Simulation summary

At the PBEsol level, SnSiS (P4/nmm) (at 6 GPa) shows a computed bandgap of 0.00 eV.
At the r2SCAN level, PbCdSnTe4 (R3m, #160) shows a D(E) averaged from about 0.2 eV below to about 0.2 eV above EF of 0.534 states/eV per atom.
At the PBE level, LaYSc2O6 (P-6m2) shows a ΔEf of -3.51 eV atom⁻¹.
According to HSE06@PBE, Ca2ZnO3 (Immm, #71) has a computed minimum direct band gap of 4.368 eV.
According to PBEsol, Ga3AlO6 (Cm, #8) (biaxial ε∥ = +1.6%, (001) plane) has a computed minimum direct band gap of 2.537 eV. In the lab, Al0.5Ga1.5O3 (alloy, monoclinic beta, C2/m) shows a band gap of 5.15 eV (film, XPS energy loss onset).
According to PBEsol, SnGeCO (P3m1, #156) has a ΔEf of 0.10 eV atom⁻¹.
According to PBEsol, HfZrTi2W8 (P3m1, #156) ((0001) in-plane biaxial strain of +2.4%, no out-of-plane cell relaxation) has a D(E) averaged from about 0.4 eV below to about 0.4 eV above EF of 0.608 states/eV per atom.
At the GFN1-xTB (tight binding) level, Ge3Si (P-6m2) (+2% uniaxial strain along [0001]) shows a strain-induced change in total energy of 3.499 meV/atom and an applied uniaxial stress (σ > 0 for tension) of 2.309 GPa.
At the LAK level, HfTiWSi6 (P2) shows a ΔEf of -0.30 eV atom⁻¹.
According to GFN1-xTB (tight binding), Ti3MoS7Se (P3m1, #156) (+3.6% strain along the [11-20] axis, no transverse cell relaxation) (remark: doubtful: it relaxed to a cell whose proportions differ from the given one's by over 8%) has a D(E) averaged from about 0.4 eV below to about 0.4 eV above EF of 0.706 states/eV per atom, a strain-induced change in total energy of 7.105 meV/atom and an applied uniaxial stress (σ > 0 for tension) of 4.048 GPa.
At the PBE+rVV10L level, HfZr2N3 (P-3m1) (remark: doubtful: it includes the strain energy of another functional's geometry) shows a ΔEf of -1.87 eV atom⁻¹.
At the PET-OMAD-S (machine-learned potential) level, Cs6OBr4 (R-3c, #167) (biaxial ε∥ = -1.6%, (0001) plane) shows a strain-induced change in total energy of 1.496 meV/atom and an average of the two in-plane principal stresses (tension taken as positive) of -0.372 GPa.
According to PBE, In2Al3AsSb4 (Imm2, #44) has a direction-averaged hole mass mh (harmonic mean) of 0.071 m0.
According to PBEsol, MgZnS2 (P4/mmm, #123) has a D(E) averaged from about 0.2 eV below to about 0.2 eV above EF of 0.162 states/eV per atom and a mean Fermi velocity ⟨vF⟩ of 2.645 10⁵ m/s.
According to HSE06, PbSn4S5 (I4/mmm, #139) has a computed minimum direct band gap of 0.171 eV.
At the HSE06 level, GaScSi2O7 (C2, #5) shows a computed minimum direct band gap of 5.853 eV.
According to PBEsol, orthorhombic La2TiO5 (biaxial ε∥ = +2%, (001) plane) has a direction-averaged hole mass mh (harmonic mean) of 2.567 m0, a strain-induced change in total energy of 6.192 meV/atom and an average of the two in-plane principal stresses (tension taken as positive) of 3.311 GPa.
According to PBE, zirconium nitride (P6_3/mmc, #194) has a D(E) averaged from about 0.2 eV below to about 0.2 eV above EF of 0.275 states/eV per atom.
According to PBE, Ga3Al3P5As (Pmm2, #25) (remark: doubtful: the result may have an error that comes from the set-up or the analysis) has an electron effective mass m* of 0.19 m0.
According to LAK, InC (P63mc) (on the lattice of InN) has a D(E) averaged from about 0.2 eV below to about 0.2 eV above EF of 0.786 states/eV per atom and a mean Fermi velocity ⟨vF⟩ of 4.309 10⁵ m/s.
According to rev-vdW-DF2, tungsten diarsenide (I4/mmm, #139) has a D(E) averaged from about 0.2 eV below to about 0.2 eV above EF of 0.750 states/eV per atom and a mean Fermi velocity ⟨vF⟩ of 4.849 10⁵ m/s.
According to HSEsol, Ba3ZrTi2O9 (Pmm2, #25) (10 GPa) has a computed bandgap of 3.58 eV.
According to vdW-DF2, CuO2 (Fd-3m) has a D(E) averaged from about 0.4 eV below to about 0.4 eV above EF of 1.140 states/eV per atom and a highest spin magnetic moment among all atomic sites of 0.002 μ_B.
According to PET-MAD-S 1.6 (machine-learned potential), BaSrSi4 (P2/m, #10) (biaxial ε∥ = +0.75%, (010) plane) has a strain-induced change in total energy of 0.823 meV/atom and an average of the two in-plane principal stresses (tension taken as positive) of 0.700 GPa.
At the HSE06@PBE level, Mg2SnSiN4 (I-4, #82) (-0.75% [100] uniaxial strain) shows a computed bandgap of 3.55 eV.
According to PBE, Zr2NbN3 (Cmcm, #63) has a volume of 11.7 Å³ per atom.
According to PBEsol, HfSnO4 (P2_12_12, #18) (remark: doubtful: the cells may differ in a second way, such as a distortion that only some of them made, so their differences needn't come from the stated change) has a ΔEf of -2.67 eV atom⁻¹.
At the LDA level, Li7Mg (P-6m2) (+0.8% biaxial strain in the (0001) plane) (remark: doubtful: the k-mesh, or the interpolation on it, may be too coarse) shows a volume of 19.1 Å³ per atom.
According to PBE+D3(BJ), HfZrS4 (P2/m) (-1% biaxial strain in the (100) plane) has a computed bandgap of 0.66 eV.
According to PET-OMat-S (machine-learned potential), Pb3C2Ge (Cm, #8) has a lowest optical phonon frequency at Γ (imaginary shown as negative) of 27.66 cm-1.
At the LDA level, Pb5Si3C2 (Cm, #8) shows a D(E) averaged from about 0.2 eV below to about 0.2 eV above EF of 0.380 states/eV per atom.
According to TPSS, Mg5Zn2O7 (C2/m, #12) has a computed bandgap of 2.81 eV.